{"compound": "HfZr3S6Se2", "space_group": "R-3m, no. 166", "method": "PBEsol", "mean atomic volume [A^3/atom]": 23.1}
{"compound": "Hg3Zn3S4Se2", "space_group": "P3m1, no. 156", "system": "+1.5% uniaxial strain along [11-20]", "method": "HSE06", "a-axis lattice constant [angstrom]": 4.058, "c-axis length [angstrom]": 20.09, "crystallographic density D_x [g cm⁻³]": 6.219, "nearest-neighbor distance averaged over all atoms [angstrom]": 2.457, "distance from zinc to the closest atom in its first coordination shell [angstrom]": 2.337, "longest Zn–neighbour distance in the first coordination sphere [angstrom]": 2.490}
{"compound": "NiPdZn10", "space_group": "Imm2, no. 44", "system": "+1.5% uniaxial strain along [010]", "method": "HSE06", "DOS within ~0.4 eV of E_F [states/eV per atom]": 0.241, "strain-induced change in total energy [meV/atom]": 1.228, "uniaxial stress σ (positive in tension) [GPa]": 1.879}
{"compound": "Nb2Co", "space_group": "P-3m1, no. 164", "system": "-2% biaxial strain in the (0001) plane", "method": "r²SCAN", "DOS within ~0.2 eV of E_F [states/eV per atom]": 0.755, "spin polarisation in the vicinity of the Fermi level [%]": 31.32, "max. atomic spin moment m_s [μB]": 1.443}
{"compound": "SrRu2Sn2", "space_group": "I4/mmm", "method": "HSE06", "DOS within ~0.2 eV of E_F [states/eV per atom]": 0.254}
{"compound": "L12 Fe3Ge", "system": "spins parallel", "method": "PBEsol", "mean atomic volume [A^3/atom]": 11.5, "observed": "Fe3Ge (P63/mmc): volume 12.21 Å³/atom (diffraction)"}
{"compound": "Sr2AuO2I", "space_group": "R-3m, no. 166", "method": "r²SCAN", "incompressibility [GPa]": 49}
{"compound": "wurtzite InP", "space_group": "P63mc", "method": "r²SCAN", "mean atomic volume [A^3/atom]": 25.7, "observed": "InP (F-43m): volume 25.41 Å³/atom (diffraction)"}
{"compound": "CsKMoBr6", "space_group": "F-43m", "system": "on the lattice of CsKUBr6", "method": "PBEsol", "net magnetization [μ_B/atom]": 0.22}
{"compound": "FrNa2LiCu2P2", "space_group": "C2/m, no. 12", "method": "r²SCAN", "optical transition energy (median) [eV]": 3.225}
{"compound": "Zr2VSSe5", "space_group": "P3m1, no. 156", "method": "PBEsol+DMFT", "maximum long-time d-shell magnetic moment in the paramagnetic phase [μB]": 1.277, "largest instantaneous d-shell magnetic moment [μB]": 2.058, "mass enhancement m*/m": 2.240}
{"compound": "SrAs4O6Br2", "space_group": "I4/mmm, no. 139", "method": "BEEF-vdW", "DOS within ~0.4 eV of E_F [states/eV per atom]": 0.125}
{"compound": "Au3Ni5", "space_group": "I-4m2, no. 119", "system": "no spin", "method": "vdW-DF-C09", "remark": "doubtful: it includes the strain energy of another functional's geometry", "ΔE relative to the ferromagnetic (FM) start [meV per Ni atom]": 23.19}
{"compound": "Cu2ZnTiS4", "space_group": "I-4, no. 82", "method": "optB88-vdW", "electron band mass [m_0]": 0.80}
{"compound": "Au6CuAl2", "space_group": "C2/m, no. 12", "system": "+2.4% biaxial strain in the (001) plane", "method": "EAM (force field)", "mean atomic volume [A^3/atom]": 17.0}
{"compound": "tetragonal Cu3AsS4", "system": "at 4.5 GPa", "method": "PBEsol", "calculated E_gap [eV]": 0.00, "observed": "Cu3AsS4 (I-42m) at ambient pressure: band gap 1.2 eV"}
{"compound": "Cd3Be2Se4Te", "space_group": "Imm2, no. 44", "method": "PBE0-1/3", "calculated E_g^dir [eV]": 2.786}
{"compound": "Nb3W", "space_group": "Immm", "method": "HSE06", "calculated E_gap [eV]": 0.00}
{"compound": "hexagonal Mn3Sn", "space_group": "P6_3/mmc, no. 194", "method": "HSE06", "DOS within ~0.2 eV of E_F [states/eV per atom]": 0.514, "spin polarisation in the vicinity of the Fermi level [%]": -57.17, "max. atomic spin moment m_s [μB]": 4.163, "observed": "ordered moment 2.54 μB (single crystal, for Mn, single-crystal neutron diffraction at 300 K)"}
{"compound": "MgPbSnTe3", "space_group": "P3m1, no. 156", "system": "+3% uniaxial strain along [0001]", "method": "HSE06", "calculated E_gap [eV]": 0.22}
{"compound": "Ni2Cu7Sn3", "space_group": "P3m1, no. 156", "system": "at 20 GPa", "method": "LDA", "DOS within ~0.4 eV of E_F [states/eV per atom]": 0.287}
{"compound": "TiGeO4", "space_group": "I-4, no. 82", "system": "+0.75% biaxial strain in the (001) plane", "method": "BEEF-vdW", "remark": "doubtful", "directional harmonic mean hole mass ⟨1/m_h*⟩⁻¹ [m_0]": 3.145}
{"compound": "Pb4SrTe5", "space_group": "R-3m, no. 166", "system": "+1.6% biaxial strain in the (0001) plane", "method": "HSE06", "calculated E_gap [eV]": 1.46}
{"compound": "Cu3Au-type CrPt3", "system": "+3% biaxial strain in the (110) plane, other dimensions held", "method": "r²SCAN", "net magnetization [μ_B/atom]": 0.75, "observed": "unstrained Cr0.25Pt0.75 (Pm-3m): saturation moment per atom 0.63 μB (spontaneous magnetization)"}